Simulation summary

According to r²SCAN, CaPt6P2 [Pa-3] has a median-to-maximum ratio of the plasma frequencies along the three principal axes of 1, a flat-surface solar absorptance of 45 %, a visible light transmittance of a film 10 nm thick of 27 %, a −ε1/ε2 at 532 nm of 0.00, a R at 532 nm of 48 % and a reflectivity difference ΔR between polarisations at λ = 532 nm of 0 points.
According to r2SCAN+rVV10, trigonal TlRhTe2 [No. 164] has an E_f of -0.40 eV per atom.
According to r²SCAN, a (0001)-oriented hexagonal Zn2Ti3O8 surface [No. 186] (remark: may be polar) has a surface energy per unit area of 0.89 J/m².
At the r2SCAN+rVV10 level, monoclinic CuIn5S8 [No. 5] shows a V/N of 24.3 A^3/atom.
According to r²SCAN, CsAu2Sn2 [C2/m] has a 300 K resistivity of 8-nm-wide square nanowires calculated with the r²SCAN functional of 42.0 μΩ·cm.
According to Boltzmann equation in PBEsol, monoclinic Ag2MgSiTeS3 [No. 8] (temperature: 300) has a mean κL at room temperature (BTE, PBEsol) of 0.70 W/(m K), a PBEsol Boltzmann-transport lattice thermal conductivity κl along the lowest-κ direction at room temperature of 0.51 W/(m K), a lattice thermal conductivity anisotropy κ_max/κ_min at room temperature (PBEsol, BTE) of 1.98, a PBEsol-BTE average phonon linewidth normalized by frequency at room temperature of 7.46 % and a κC/(κP + κC) at room temperature (PBEsol phonon BTE) of 22.66 %.
According to rev-vdW-DF2, orthorhombic BaZnF4 [No. 36] has a V/N of 15.0 A^3/atom. Measurements on it find a volume of 14.72 Å³/atom (113 K, diffraction).
At the r²SCAN level, a (111)-oriented tetragonal HfTaN surface [No. 129] shows a surface energy per unit area of 2.50 J/m².
At the r²SCAN level, orthorhombic TiMn2B4 [No. 71] shows an E_f of -0.72 eV per atom.
At the r²SCAN level, monoclinic Li5NbO5 [No. 12] shows a density ρ of 3.21 g/cc, an E_compound − E_competing phases of 35 meV/atom and a cohesive energy per atom of 5.02 eV per atom.
At the r²SCAN level, a (210)-oriented tetragonal Nb2CuSi2 surface [No. 127] shows a surface energy per unit area of 1.91 J/m².
At the Boltzmann equation in r2SCAN level, CdGa4Sb4Se [Cm] (temperature: 300) shows an average κL (r2SCAN, 300 K) of 9.27 W/(m K), a smallest eigenvalue of the κL tensor at room temperature (r2SCAN-BTE) of 8.16 W/(m K), a lattice thermal conductivity anisotropy ratio κ_max/κ_min at room temperature (BTE, r2SCAN) of 1.32, an average phonon linewidth-to-frequency ratio at room temperature from the Boltzmann transport equation with r2SCAN of 0.80 % and a fraction of the phonon thermal conductivity carried by interband tunneling at room temperature (r2SCAN BTE) of 1.00 %.
At the HSE06 level, monoclinic BiO2 [No. 15] shows a V/N of 14.9 A^3/atom. In the lab, it shows a volume of 13.98 Å³/atom (diffraction).
At the r²SCAN level, tetragonal Sc4GeTe4 [No. 87] shows a density ρ of 5.15 g/cc, a cohesive energy per atom of 4.43 eV per atom and a DOS at the Fermi level of 0.349 per eV per atom.
According to HSE06, monoclinic HgZn2Se3 [No. 9] has a calculated smallest valence-to-conduction band separation at the same k-point of 1.43 eV and a calculated band gap including spin-orbit coupling of 1.30 eV.
According to HSE06, chalcopyrite CdSiAs2 [No. 122] has a calculated energy band gap of 1.51 eV. Measurements on it find a band gap of 1.6 eV (chalcopyrite, 298 K).
At the r2SCAN with the coupling to phonons level, Hf4Zr3N8 [C2/m] shows a Sommerfeld constant γ from r2SCAN of 10.77 mJ/(mol K²).
At the HSE06 level, monoclinic Ca2Sn3O8 [No. 12] shows a calculated energy band gap of 4.38 eV.
At the r²SCAN level, orthorhombic YSc2O4 [No. 63] shows a shear modulus G of 102 GPa and a Young's modulus E of 257 GPa.
According to an optimally tuned hybrid (PBE-based), triclinic PtSi3P2 [No. 1] has a tuned short-range exact-exchange admixture of 17.1 % and a quadratic spread of the Wannier function used to tune the functional of 1.34 Å².
According to r²SCAN, TaMo7 [C2/m] has a shear modulus G of 120 GPa and a Young's modulus E of 314 GPa.
According to r2SCAN+rVV10, rhombohedral InSnTe3 [No. 148] has a density ρ of 6.05 g/cc, an E_compound − E_competing phases of 57 meV/atom and a cohesive energy per atom of 3.00 eV per atom.
At the r²SCAN level, CuNiS2 [Cmc21] shows an E_f of -0.37 eV per atom.
At the r²SCAN level, ScFeCo2 [R-3m] shows a V/N of 13.6 A^3/atom.